Task: estimate the vdW-DF3-opt1 result for ZnAlBO4 in I-4 (+0.8% biaxial strain in the (001) plane).
Answer: V/N 10.2 Å3/atom

Q: What does PBEsol give for CdSn4S2Se3 in R3m?
A: The V/N is 32.2 Å3/atom.

Q: What does PBEsol give for Ta5NbS6 in P-31m?
A: The V/N is 15.0 Å3/atom.

Task: estimate the r2SCAN result for Ca2Zn2Sb2O in P6_3/mmc.
Answer: hole effective mass (harmonic mean over directions) 0.172 m_0

Task: estimate the HSE06 result for Pb5S2Se2Te in R3m (-2% uniaxial strain along [0001]).
Answer: theoretical minimum vertical band gap 0.824 eV, strain energy 1.823 meV per atom and uniaxial normal stress (compression negative) -0.980 GPa

Q: What does AM05 give for BeZn2SeTe2 in Imm2?
A: The V/N is 24.1 Å3/atom.

Task: estimate the r2SCAN result for VNi2Ga in Fm-3m.
Answer: V/N 11.8 Å3/atom
Measurements on VNi2Ga (Fm-3m) find a volume of 12.23 Å³/atom (diffraction).

Task: estimate the HSE06 result for BaPtZn2Ge in I4mm (remark: without LO-TO splitting).
Answer: highest-frequency Γ mode without LO–TO splitting 185 1/cm

Q: What does PBEsol give for wolframite-type InVO4 in P2/c (-1.5% biaxial strain in the (100) plane)?
A: The low-frequency dielectric constant is 36.7.

Task: estimate the PET-OMat-S+D3(BJ) (machine-learned potential) result for CsKS in F-43m.
Answer: E_form -1.11 eV per atom

Q: What does PET-OMat-S (machine-learned potential) give for Fe3PdP in Pm-3m?
A: The V/N is 14.8 Å3/atom.

Task: estimate the PBEsol result for CdBeSe2 in I-42d (remark: without LO-TO splitting).
Answer: highest-frequency Γ mode without LO–TO splitting 503 1/cm

Q: What does r2SCAN give for MgCdGe2P3As in P1 (+3% uniaxial strain along [010])?
A: The lattice parameter a is 5.753 angstrom, the b lattice parameter is 6.008 angstrom, the c lattice constant is 6.745 angstrom, the volumetric mass density is 4.046 g/cm³, the average nearest-neighbour interatomic distance is 2.406 angstrom and the min. As–1NN distance is 2.435 angstrom.

Task: estimate the r2SCAN result for Li3MoO3F3 in R3 (-2% biaxial strain in the (0001) plane).
Answer: low-frequency dielectric constant 9.0

Task: estimate the PBEsol result for CuPS3 in P4_2/mnm (at 4 GPa) (remark: doubtful).
Answer: ε_∞ (isotropic average) 8.707 and directionally averaged long-wavelength refractive index 2.951

Task: estimate the r2SCAN result for rhombohedral Ba2BiSbO6 (at 2 GPa).
Answer: lowest zone-centre optic mode frequency (negative when imaginary) 25.97 1/cm, ε_∞ (isotropic average) 4.882, directionally averaged long-wavelength refractive index 2.210 and n_e − n_o -0.033

Q: What does LDA give for IrCu2 in P-3m1?
A: The D(E) averaged from about 0.2 eV below to about 0.2 eV above E_F is 0.706 states/eV per atom and the average electron speed at the Fermi level is 4.215 10⁵ m/s.

Q: What does MACE-MPA-0 (machine-learned potential) give for Zr2TaSiC4 in P3m1 (-1.5% biaxial strain in the (11-20) plane)?
A: The V/N is 14.3 Å3/atom.

Q: What does EAM (force field) give for AlZr2Ti in P4/mmm (remark: without LO-TO splitting)?
A: The highest-frequency Γ mode without LO–TO splitting is 245 1/cm.

Q: What does MACE-MPA-0 (machine-learned potential) give for CoPt7 in I4/mmm?
A: The E_form is -0.04 eV per atom.

Q: What does PBEsol give for NbTiMn4 in F-43m (on the lattice of HfTiMn4)?
A: The D(E) averaged from about 0.2 eV below to about 0.2 eV above E_F is 1.384 states/eV per atom, the spin polarization around the Fermi energy is 5.67 % and the maximum local spin moment is 0.667 μ_B.

Task: estimate the optB88-vdW result for Mg3Y6Cu2Ni in Cmmm (+1% biaxial strain in the (010) plane, other dimensions held).
Answer: D(E) averaged from about 0.4 eV below to about 0.4 eV above E_F 0.864 states/eV per atom

Q: What does HISS give for Ba2Ca2Au4As3P in Cm (at 1 GPa)?
A: The theoretical bandgap energy is 0.00 eV.

Q: What does MACE-MPA-0 (machine-learned potential) give for BaCo2F6 in P-31m (remark: without LO-TO splitting)?
A: The highest-frequency Γ mode without LO–TO splitting is 407 1/cm.